orthorhombic K2Au2GeSe4 (space group Fddd) / PBE / calculated Eg 1.26 eV
monoclinic WMoTe4 (space group Cm), sheet, 1L / PBE+D3(BJ) / calculated Eg 1.16 eV
rhombohedral Al4PAs2Sb (space group R3m), (11-20) facet, t_film = 8.1 Å / HSEsol / calculated Eg 1.49 eV
rock-salt InSe (space group Fm-3m), (110) surface, 10.5 Å film / LDA / calculated Eg 0.00 eV [measured: bulk InSe (layered bulk crystal, polytype not specified, R3m): band gap = 1.35 eV (optical transmission)]
PbSnGeTe4 (space group R3m) / rev-vdW-DF2 / calculated Eg 0.00 eV
orthorhombic SnGeO4 (space group Pmmm) / PBEsol / calculated Eg 0.70 eV
rhombohedral CuAlHfTiO6 (space group R3) / r²SCAN / calculated Eg 1.17 eV
Mg2Ge3O8, (100) film, about 10 Å thick (on the ordered crystal's own axes), with Zn for the outermost Mg / PBEsol / calculated Eg 3.11 eV